DFT results

GGA-PBEsol run on Sc2GaAl3N6 (space group Cm), -1% uniaxial strain along [100] finished: calculated minimum direct band gap = 1.592 eV
GGA-PBEsol run on Sc2TaBiO8 (space group I-4) finished: calculated minimum direct band gap = 1.598 eV
HSE run on wurtzite BP finished: calculated minimum direct band gap = 3.640 eV; vs observed: BP (F-43m): smallest direct gap 4.25 eV (film, photo- and electroreflectance)
HSE06@PBE run on WZ InP finished: calculated minimum direct band gap = 1.421 eV; vs observed: InP (P63mc): band gap 1.42 eV (nanostructure, 300 K, photoluminescence)
HSE06@PBE run on BiAlO3 (space group P6_3/mmc) finished: calculated minimum direct band gap = 2.830 eV
r²SCAN run on MgGeN2 (space group R3m), +1.6% biaxial strain in the (0001) plane, other dimensions held finished: calculated minimum direct band gap = 0.424 eV; vs observed: MgGeN2 (Pna21): band gap 4.28 eV (film, optical transmittance)
GGA-PBEsol run on hexagonal YAlO3 finished: calculated minimum direct band gap = 3.938 eV
r2SCAN+rVV10 run on WMoSe2Te2 (space group P-6m2) finished: calculated minimum direct band gap = 0.442 eV
GW (G₀W₀@PBE) run on InAl3N4 (space group P3m1), at 2 GPa finished: calculated minimum direct band gap = 2.624 eV
DFT-LDA run on RbCuTiN2 (space group P-4m2), +1.5% uniaxial strain along [100] finished: calculated minimum direct band gap = 1.025 eV
HSE06@PBE run on SnZnO2 (space group P4/nmm) finished: calculated minimum direct band gap = 2.053 eV
PBE0 run on cubic PbZrO3 (space group Pm-3m) finished: calculated minimum direct band gap = 4.156 eV
r2SCAN+D3(BJ) run on ordered InP0.5As0.5 (space group P3m1) finished: calculated minimum direct band gap = 0.528 eV
HSE06@PBE run on BiSb3Se6, 2D sheet finished: calculated minimum direct band gap = 1.359 eV
DFT-LDA run on MgZn2Te3 (space group Imm2) finished: calculated minimum direct band gap = 1.554 eV
DFT-LDA run on MgHgCd3S5 (space group R3m) finished: calculated minimum direct band gap = 0.537 eV
SCAN run on CaPbHf2O6 (space group P4/mmm) finished: calculated minimum direct band gap = 3.374 eV
GW (G₀W₀@PBE) run on ordered Ge0.25Si0.75 (space group P3m1), +2.4% biaxial strain in the (0001) plane, other dimensions held finished: calculated minimum direct band gap = 0.804 eV
HSE06@PBE run on orthorhombic Ba2SiO4 (space group Pnma) finished: calculated minimum direct band gap = 6.649 eV
HSE run on 2H delafossite CuAlO2 finished: calculated minimum direct band gap = 3.946 eV
DFT-LDA run on BaPbZr2O6 (space group Cm), -2.25% biaxial strain in the (100) plane, other dimensions held finished: calculated minimum direct band gap = 3.699 eV
DFT-LDA run on YInF6 (space group P4/mmm) finished: calculated minimum direct band gap = 5.051 eV
GW (G₀W₀@PBE) run on Ga2PAs (space group P-4m2), +1% biaxial strain in the (100) plane, other dimensions held finished: calculated minimum direct band gap = 1.698 eV; vs observed: GaP0.5As0.5 (alloy, F-43m): smallest direct gap 2.04 eV (polycrystal, 1e+17 carriers per cm³, 300 K, electroreflectance)
HSE06@PBE run on Sr2ZrSnO6 (space group P4/m), +0.5% biaxial strain in the (110) plane finished: calculated minimum direct band gap = 5.649 eV
HSE run on Al3PAs2 (space group P3m1) finished: calculated minimum direct band gap = 2.990 eV
r²SCAN run on HfSiO4 (space group P-421m) finished: calculated minimum direct band gap = 3.693 eV
HSE06@PBE run on ordered Mg0.5Zn0.5O (space group P3m1), -2% biaxial strain in the (0001) plane finished: calculated minimum direct band gap = 3.486 eV; vs observed: Mg0.5Zn0.5O (alloy, P63mc): band gap 4.5 eV (film)
PW91 run on ordered CdSe0.25Te0.75 (space group Cm) finished: calculated minimum direct band gap = 0.445 eV
LDA (VWN) run on W4S7Se (space group P3m1), +1.6% biaxial strain in the (0001) plane finished: calculated minimum direct band gap = 1.155 eV
PBE0@PBE run on alpha-CdSO4 (space group Pmn2_1), +3% biaxial strain in the (001) plane, other dimensions held finished: calculated minimum direct band gap = 5.498 eV
PBE0@PBE run on BaCaYAsO6 (space group F-43m) finished: calculated minimum direct band gap = 5.933 eV
HSE06@PBE run on YGaN2 (space group P-4m2) finished: calculated minimum direct band gap = 2.971 eV